Al4GeO8 (space group C2/m) by Boltzmann equation in r²SCAN => share of the lattice thermal conductivity that is tunnelling between modes at 300 K by the Boltzmann equation in r2SCAN 1.81 %, ratio of the best direction's lattice thermal conductivity to the worst's at 300 K by the Boltzmann equation in r2SCAN 2.54, lattice thermal conductivity in r2SCAN at 300 K in the worst direction 16.2 W/(m K), mean width of the phonons, as a share of their frequency, at 300 K by the Boltzmann equation in r2SCAN 0.83 %, mean lattice thermal conductivity at 300 K by the Boltzmann equation in r2SCAN 26.89 W/(m K)
Zn2Sn2As3P (space group C2) by Boltzmann equation in r²SCAN+rVV10 => share of the lattice thermal conductivity that is tunnelling between modes at 300 K by the Boltzmann equation in r2SCAN 1.00 %, ratio of the best direction's lattice thermal conductivity to the worst's at 300 K by the Boltzmann equation in r2SCAN 1.11, lattice thermal conductivity in its worst direction at 300 K by the Boltzmann equation in r2SCAN 17.53 W/(m K), mean width of the phonons, as a share of their frequency, at 300 K by the Boltzmann equation in r2SCAN 1.10 %, mean lattice thermal conductivity at 300 K by the Boltzmann equation in r2SCAN 18.55 W/(m K); vs lab value: ZnSnP0.5As1.5 (alloy, I-42d): thermal conductivity 2.8 W/(m K) (300 K, flash thermal diffusivity)
Cs4NiPdSbP3 (space group Imm2) by Boltzmann equation in r²SCAN => share of the lattice thermal conductivity that is tunnelling between modes at 300 K by the Boltzmann equation in r2SCAN 39.40 %, ratio of the best direction's lattice thermal conductivity to the worst's at 300 K by the Boltzmann equation in r2SCAN 1.57, lattice thermal conductivity in its worst direction at 300 K by the Boltzmann equation in r2SCAN 0.22 W/(m K), mean width of the phonons, as a share of their frequency, at 300 K by the Boltzmann equation in r2SCAN 5.03 %, mean lattice thermal conductivity in r2SCAN at 300 K 0.29 W/(m K)
Li2BaSiS4 (space group I-42m) by Boltzmann equation in r²SCAN => share of the lattice thermal conductivity that is tunnelling between modes at 300 K by the Boltzmann equation in r2SCAN 4.60 %, ratio of the best direction's lattice thermal conductivity to the worst's at 300 K by the Boltzmann equation in r2SCAN 1.10, lattice thermal conductivity in its worst direction at 300 K by the Boltzmann equation in r2SCAN 2.97 W/(m K), mean width of the phonons, as a share of their frequency, at 300 K by the Boltzmann equation in r2SCAN 2.57 %, mean lattice thermal conductivity in r2SCAN at 300 K 3.2 W/(m K)
PbPtSe3 (space group Cmcm) by Boltzmann equation in r²SCAN+rVV10 => share of the lattice thermal conductivity that is tunnelling between modes at 300 K by the Boltzmann equation in r2SCAN 2.85 %, mean width of the phonons, as a share of their frequency, at 300 K by the Boltzmann equation in r2SCAN 1.49 %
Ge3TeSe2 (space group P3m1) by Boltzmann equation in r²SCAN+rVV10 => share of the lattice thermal conductivity that is tunnelling between modes at 300 K by the Boltzmann equation in r2SCAN 10.14 %, ratio of the lattice thermal conductivity in r2SCAN with dispersion forces at 300 K in the best direction to that in the worst 2.1, lattice thermal conductivity in r2SCAN with dispersion forces at 300 K in the worst direction 1.23 W/(m K), mean width of the phonons, as a share of their frequency, in r2SCAN with dispersion forces at 300 K 3.0 %, mean lattice thermal conductivity at 300 K by the Boltzmann equation in r2SCAN 2.11 W/(m K)
Ag2CdSnSe4 (space group Pc) by Boltzmann equation in r²SCAN => share of the lattice thermal conductivity that is tunnelling between modes at 300 K by the Boltzmann equation in r2SCAN 21.76 %, ratio of the best direction's lattice thermal conductivity to the worst's at 300 K by the Boltzmann equation in r2SCAN 1.15, lattice thermal conductivity in its worst direction at 300 K by the Boltzmann equation in r2SCAN 0.52 W/(m K), mean width of the phonons, as a share of their frequency, at 300 K by the Boltzmann equation in r2SCAN 6.59 %, mean lattice thermal conductivity at 300 K by the Boltzmann equation in r2SCAN 0.55 W/(m K)
HfSnO4 (space group P2_12_12) by Boltzmann equation in r²SCAN => share of the lattice thermal conductivity that is tunnelling between modes at 300 K by the Boltzmann equation in r2SCAN 2.05 %, ratio of the best direction's lattice thermal conductivity to the worst's at 300 K by the Boltzmann equation in r2SCAN 1.65, lattice thermal conductivity in r2SCAN at 300 K in the worst direction 9.00 W/(m K), mean width of the phonons, as a share of their frequency, at 300 K by the Boltzmann equation in r2SCAN 1.13 %, mean lattice thermal conductivity at 300 K by the Boltzmann equation in r2SCAN 12.69 W/(m K)
CdSb2 (space group P41212) by Boltzmann equation in r²SCAN+rVV10 => share of the lattice thermal conductivity that is tunnelling between modes at 300 K by the Boltzmann equation in r2SCAN 4.00 %, ratio of the best direction's lattice thermal conductivity to the worst's at 300 K by the Boltzmann equation in r2SCAN 1.23, lattice thermal conductivity in its worst direction at 300 K by the Boltzmann equation in r2SCAN 2.21 W/(m K), mean width of the phonons, as a share of their frequency, at 300 K by the Boltzmann equation in r2SCAN 2.00 %, mean lattice thermal conductivity at 300 K by the Boltzmann equation in r2SCAN 2.55 W/(m K)
Y4Mg3In14Sn3N24 (space group P3) by Boltzmann equation in r²SCAN => share of the lattice thermal conductivity that is tunnelling between modes at 300 K by the Boltzmann equation in r2SCAN 6.00 %, mean width of the phonons, as a share of their frequency, at 300 K by the Boltzmann equation in r2SCAN 1.10 %
Be2SnGeP4 (space group Pmn2_1) by Boltzmann equation in r²SCAN => share of the lattice thermal conductivity that is tunnelling between modes at 300 K by the Boltzmann equation in r2SCAN 0.29 %, ratio of the best direction's lattice thermal conductivity to the worst's at 300 K by the Boltzmann equation in r2SCAN 1.67, lattice thermal conductivity in its worst direction at 300 K by the Boltzmann equation in r2SCAN 26.91 W/(m K), mean width of the phonons, as a share of their frequency, at 300 K by the Boltzmann equation in r2SCAN 0.28 %, mean lattice thermal conductivity in r2SCAN at 300 K 34.2 W/(m K)
Cs6K4Pd3Pt2C10 (space group C2/m) by Boltzmann equation in r²SCAN => share of the lattice thermal conductivity that is tunnelling between modes at 300 K by the Boltzmann equation in r2SCAN 20.00 %, ratio of the best direction's lattice thermal conductivity to the worst's at 300 K by the Boltzmann equation in r2SCAN 9.88, lattice thermal conductivity in its worst direction at 300 K by the Boltzmann equation in r2SCAN 0.68 W/(m K), mean width of the phonons, as a share of their frequency, at 300 K by the Boltzmann equation in r2SCAN 4.12 %, mean lattice thermal conductivity in r2SCAN at 300 K 2.7 W/(m K)
Bi4Ta2O11 (space group P-1) by Boltzmann equation in r²SCAN => share of the lattice thermal conductivity that is tunnelling between modes at 300 K by the Boltzmann equation in r2SCAN 50.02 %, ratio of the lattice thermal conductivity in r2SCAN at 300 K in the best direction to that in the worst 1.6, lattice thermal conductivity in r2SCAN at 300 K in the worst direction 1.20 W/(m K), mean width of the phonons, as a share of their frequency, in r2SCAN at 300 K 6.0 %, mean lattice thermal conductivity at 300 K by the Boltzmann equation in r2SCAN 1.56 W/(m K)
wolframite InTaO4 (space group P2/c) by Boltzmann equation in r²SCAN => share of the lattice thermal conductivity that is tunnelling between modes at 300 K by the Boltzmann equation in r2SCAN 2.60 %, ratio of the best direction's lattice thermal conductivity to the worst's at 300 K by the Boltzmann equation in r2SCAN 1.68, lattice thermal conductivity in its worst direction at 300 K by the Boltzmann equation in r2SCAN 9.54 W/(m K), mean width of the phonons, as a share of their frequency, at 300 K by the Boltzmann equation in r2SCAN 1.42 %, mean lattice thermal conductivity at 300 K by the Boltzmann equation in r2SCAN 12.76 W/(m K)
LaYO2(O2) (space group Cm) by Boltzmann equation in r²SCAN => share of the lattice thermal conductivity that is tunnelling between modes at 300 K by the Boltzmann equation in r2SCAN 2.12 %, ratio of the best direction's lattice thermal conductivity to the worst's at 300 K by the Boltzmann equation in r2SCAN 1.36, lattice thermal conductivity in its worst direction at 300 K by the Boltzmann equation in r2SCAN 6.91 W/(m K), mean width of the phonons, as a share of their frequency, at 300 K by the Boltzmann equation in r2SCAN 1.91 %, mean lattice thermal conductivity at 300 K by the Boltzmann equation in r2SCAN 8.50 W/(m K), mean lattice thermal conductivity in r2SCAN at 300 K in grains of 20 nm 3.5 W/(m K)
Ag2BeGeO4 (space group I-4) by Boltzmann equation in r²SCAN => share of the lattice thermal conductivity that is tunnelling between modes at 300 K by the Boltzmann equation in r2SCAN 15.95 %, ratio of the best direction's lattice thermal conductivity to the worst's at 300 K by the Boltzmann equation in r2SCAN 1.55, lattice thermal conductivity in its worst direction at 300 K by the Boltzmann equation in r2SCAN 1.25 W/(m K), mean width of the phonons, as a share of their frequency, at 300 K by the Boltzmann equation in r2SCAN 4.20 %, mean lattice thermal conductivity at 300 K by the Boltzmann equation in r2SCAN 1.71 W/(m K)
orthorhombic ZnSiN2 (space group Pna2_1) by Boltzmann equation in r²SCAN => share of the lattice thermal conductivity that is tunnelling between modes at 300 K by the Boltzmann equation in r2SCAN 0.41 %, ratio of the best direction's lattice thermal conductivity to the worst's at 300 K by the Boltzmann equation in r2SCAN 1.19, lattice thermal conductivity in its worst direction at 300 K by the Boltzmann equation in r2SCAN 50.73 W/(m K), mean width of the phonons, as a share of their frequency, at 300 K by the Boltzmann equation in r2SCAN 0.75 %, mean lattice thermal conductivity in r2SCAN at 300 K 54.38 W/(m K)
ZnGa2GeN4 (space group Pmc2_1) by Boltzmann equation in r²SCAN => share of the lattice thermal conductivity that is tunnelling between modes at 300 K by the Boltzmann equation in r2SCAN 0.81 %, ratio of the best direction's lattice thermal conductivity to the worst's at 300 K by the Boltzmann equation in r2SCAN 1.01, lattice thermal conductivity in r2SCAN at 300 K in the worst direction 72.7 W/(m K), mean width of the phonons, as a share of their frequency, at 300 K by the Boltzmann equation in r2SCAN 0.42 %, mean lattice thermal conductivity at 300 K by the Boltzmann equation in r2SCAN 72.97 W/(m K)
Pd3SnO8 (space group P2) by Boltzmann equation in r²SCAN => share of the lattice thermal conductivity that is tunnelling between modes at 300 K by the Boltzmann equation in r2SCAN 0.61 %, ratio of the best direction's lattice thermal conductivity to the worst's at 300 K by the Boltzmann equation in r2SCAN 1.21, lattice thermal conductivity in its worst direction at 300 K by the Boltzmann equation in r2SCAN 24.22 W/(m K), mean width of the phonons, as a share of their frequency, at 300 K by the Boltzmann equation in r2SCAN 0.70 %, mean lattice thermal conductivity at 300 K by the Boltzmann equation in r2SCAN 26.59 W/(m K)
CsBaSb (space group P-62m) by Boltzmann equation in r²SCAN => share of the lattice thermal conductivity that is tunnelling between modes at 300 K by the Boltzmann equation in r2SCAN 15.00 %, ratio of the best direction's lattice thermal conductivity to the worst's at 300 K by the Boltzmann equation in r2SCAN 1.09, lattice thermal conductivity in its worst direction at 300 K by the Boltzmann equation in r2SCAN 0.61 W/(m K), mean width of the phonons, as a share of their frequency, at 300 K by the Boltzmann equation in r2SCAN 3.30 %, mean lattice thermal conductivity in r2SCAN at 300 K 0.65 W/(m K)
VS3 (space group P2_1/m) by Boltzmann equation in r²SCAN+rVV10 => share of the lattice thermal conductivity that is tunnelling between modes at 300 K by the Boltzmann equation in r2SCAN 2.00 %, mean width of the phonons, as a share of their frequency, at 300 K by the Boltzmann equation in r2SCAN 2.00 %
Mg4TeSe3 (space group R3m) by Boltzmann equation in r²SCAN+rVV10 => share of the lattice thermal conductivity that is tunnelling between modes at 300 K by the Boltzmann equation in r2SCAN 1.03 %, ratio of the best direction's lattice thermal conductivity to the worst's at 300 K by the Boltzmann equation in r2SCAN 1.59, lattice thermal conductivity in its worst direction at 300 K by the Boltzmann equation in r2SCAN 8.43 W/(m K), mean width of the phonons, as a share of their frequency, at 300 K by the Boltzmann equation in r2SCAN 0.77 %, mean lattice thermal conductivity at 300 K by the Boltzmann equation in r2SCAN 11.71 W/(m K), mean lattice thermal conductivity in r2SCAN with dispersion forces at 300 K in grains of 20 nm 3.1 W/(m K)
Mg3(SO4)2(OH)2 (space group P4_32_12) by Boltzmann equation in r²SCAN => share of the lattice thermal conductivity that is tunnelling between modes at 300 K by the Boltzmann equation in r2SCAN 39.76 %, mean width of the phonons, as a share of their frequency, at 300 K by the Boltzmann equation in r2SCAN 5.71 %
Cu2SiS3 (space group Cmc2_1) by Boltzmann equation in r²SCAN => share of the lattice thermal conductivity that is tunnelling between modes at 300 K by the Boltzmann equation in r2SCAN 1.91 %, ratio of the best direction's lattice thermal conductivity to the worst's at 300 K by the Boltzmann equation in r2SCAN 1.09, lattice thermal conductivity in its worst direction at 300 K by the Boltzmann equation in r2SCAN 5.81 W/(m K), mean width of the phonons, as a share of their frequency, at 300 K by the Boltzmann equation in r2SCAN 2.98 %, mean lattice thermal conductivity in r2SCAN at 300 K 6 W/(m K); vs lab value: thermal conductivity 2.3 W/(m K) (high-temperature form, 300 K)
chalcopyrite ZnSnP2 (space group I-42d) by Boltzmann equation in r²SCAN => share of the lattice thermal conductivity that is tunnelling between modes at 300 K by the Boltzmann equation in r2SCAN 0.00 %, ratio of the best direction's lattice thermal conductivity to the worst's at 300 K by the Boltzmann equation in r2SCAN 1.02, lattice thermal conductivity in its worst direction at 300 K by the Boltzmann equation in r2SCAN 37.85 W/(m K), mean width of the phonons, as a share of their frequency, at 300 K by the Boltzmann equation in r2SCAN 0.40 %, mean lattice thermal conductivity in r2SCAN at 300 K 38.13 W/(m K); vs lab value: thermal conductivity 4.2 W/(m K) (polycrystal, 300 K, flash thermal diffusivity)
NiAs-type AlAs (space group P6_3/mmc) by Boltzmann equation in r²SCAN => share of the lattice thermal conductivity that is tunnelling between modes at 300 K by the Boltzmann equation in r2SCAN 5.53 %, mean width of the phonons, as a share of their frequency, at 300 K by the Boltzmann equation in r2SCAN 4.62 %
CsKSb (space group R-3m) by Boltzmann equation in r²SCAN+rVV10 => share of the lattice thermal conductivity that is tunnelling between modes at 300 K by the Boltzmann equation in r2SCAN 19.26 %, ratio of the best direction's lattice thermal conductivity to the worst's at 300 K by the Boltzmann equation in r2SCAN 1.27, lattice thermal conductivity in its worst direction at 300 K by the Boltzmann equation in r2SCAN 0.43 W/(m K), mean width of the phonons, as a share of their frequency, at 300 K by the Boltzmann equation in r2SCAN 7.19 %, mean lattice thermal conductivity in r2SCAN with dispersion forces at 300 K 0.50 W/(m K)
ZnSnN2 (space group Pmc2_1) by Boltzmann equation in r²SCAN+rVV10 => share of the lattice thermal conductivity that is tunnelling between modes at 300 K by the Boltzmann equation in r2SCAN 0.16 %, ratio of the best direction's lattice thermal conductivity to the worst's at 300 K by the Boltzmann equation in r2SCAN 1.32, lattice thermal conductivity in its worst direction at 300 K by the Boltzmann equation in r2SCAN 49.03 W/(m K), mean width of the phonons, as a share of their frequency, at 300 K by the Boltzmann equation in r2SCAN 0.37 %, mean lattice thermal conductivity in r2SCAN with dispersion forces at 300 K 56.2 W/(m K)
Cs2CuVTe3S (space group P-1) by Boltzmann equation in r²SCAN => share of the lattice thermal conductivity that is tunnelling between modes at 300 K by the Boltzmann equation in r2SCAN 47.08 %, ratio of the best direction's lattice thermal conductivity to the worst's at 300 K by the Boltzmann equation in r2SCAN 2.50, lattice thermal conductivity in its worst direction at 300 K by the Boltzmann equation in r2SCAN 0.16 W/(m K), mean width of the phonons, as a share of their frequency, at 300 K by the Boltzmann equation in r2SCAN 6.40 %, mean lattice thermal conductivity in r2SCAN at 300 K 0.25 W/(m K)
Cu2ZnSiSeS3 (space group Cm) by Boltzmann equation in r²SCAN => share of the lattice thermal conductivity that is tunnelling between modes at 300 K by the Boltzmann equation in r2SCAN 1.75 %, ratio of the best direction's lattice thermal conductivity to the worst's at 300 K by the Boltzmann equation in r2SCAN 1.15, lattice thermal conductivity in r2SCAN at 300 K in the worst direction 6.40 W/(m K), mean width of the phonons, as a share of their frequency, at 300 K by the Boltzmann equation in r2SCAN 2.47 %, mean lattice thermal conductivity at 300 K by the Boltzmann equation in r2SCAN 6.72 W/(m K)
Ba7Cd2Zn4Hf4O21 (space group Cm) by Boltzmann equation in r²SCAN => share of the lattice thermal conductivity that is tunnelling between modes at 300 K by the Boltzmann equation in r2SCAN 24.72 %, ratio of the best direction's lattice thermal conductivity to the worst's at 300 K by the Boltzmann equation in r2SCAN 1.08, lattice thermal conductivity in its worst direction at 300 K by the Boltzmann equation in r2SCAN 1.48 W/(m K), mean width of the phonons, as a share of their frequency, in r2SCAN at 300 K 3.2 %, mean lattice thermal conductivity at 300 K by the Boltzmann equation in r2SCAN 1.53 W/(m K)
Na3Li3As2 (space group P2_1/m) by Boltzmann equation in r²SCAN => share of the lattice thermal conductivity that is tunnelling between modes at 300 K by the Boltzmann equation in r2SCAN 22.00 %, ratio of the best direction's lattice thermal conductivity to the worst's at 300 K by the Boltzmann equation in r2SCAN 1.46, lattice thermal conductivity in its worst direction at 300 K by the Boltzmann equation in r2SCAN 1.16 W/(m K), mean width of the phonons, as a share of their frequency, at 300 K by the Boltzmann equation in r2SCAN 4.40 %, mean lattice thermal conductivity in r2SCAN at 300 K 1.4 W/(m K)